Simulation summary

HfO2 in P42/nmc; mBJ; theoretical minimum direct band gap 6.374 eV [measured: HfO2 (monoclinic, P21/c): smallest direct gap = 5.61 eV (powder, 300 K, diffuse reflectance)]